Computed values

MoTaSe$_3$Te (P3m1) by PBE+D3(BJ) → N(E$_F$) 0.849 states/eV per atom
rock-salt TiC (Fm-3m) by WC → N(E$_F$) 0.156 states/eV per atom, average Fermi velocity 5.593 10⁵ m/s
rock-salt ScAs (Fm-3m) by GGA-PBEsol → N(E$_F$) 0.131 states/eV per atom
Mg2BiNbN4 (I-4m2) by GGA-PBE → N(E$_F$) 0.145 states/eV per atom
PbSnGe$_2$ (P-4m2) by GGA-PBE → N(E$_F$) 0.103 states/eV per atom
fcc Co, FM ordering by RPBE → N(E$_F$) 1.233 states/eV per atom, average Fermi velocity 3.645 10⁵ m/s, spin polarization near the Fermi level -75.33 %, maximum local spin moment 1.700 μB [lab value: Co (cubic close-packed (fcc), nanocrystalline, Fm-3m): ordered moment 1.8 μB (film, 21.6 nm, for Co, 300 K, SQUID magnetometry)]
Ta2NbC3 (P-3m1) by PW91 → N(E$_F$) 0.289 states/eV per atom
GeSb (P4/mmm) by GGA-PBE → N(E$_F$) 0.527 states/eV per atom, average Fermi velocity 11.78 10⁵ m/s
CaHoPd2 (Fm-3m) by GGA-PBEsol (remark: not the ground state; doubtful) → N(E$_F$) 2.388 states/eV per atom
Al$_2$IrTa (I-4m2) by GGA-PBE → N(E$_F$) 0.556 states/eV per atom, average Fermi velocity 3.513 10⁵ m/s
ZrTaSi$_2$ (R-3m) by r²SCAN → N(E$_F$) 0.551 states/eV per atom, average Fermi velocity 5.211 10⁵ m/s
Zn2AsI (P-6m2) by GGA-PBE → N(E$_F$) 0.201 states/eV per atom, average Fermi velocity 5.382 10⁵ m/s
B11 CuTi, (100) in-plane biaxial strain of +1% by WC → N(E$_F$) 0.625 states/eV per atom, average Fermi velocity 3.928 10⁵ m/s
ZrCo$_2$Si$_2$ (I4/mmm) by r²SCAN → N(E$_F$) 0.409 states/eV per atom
RePdAgIn (F-43m), at 4 GPa by GGA-PBE → N(E$_F$) 0.461 states/eV per atom, average Fermi velocity 5.242 10⁵ m/s, spin polarization near the Fermi level 18.66 %, maximum local spin moment 1.808 μB
NiIrSi (F-43m) by GGA-PBE → N(E$_F$) 0.863 states/eV per atom, average Fermi velocity 3.522 10⁵ m/s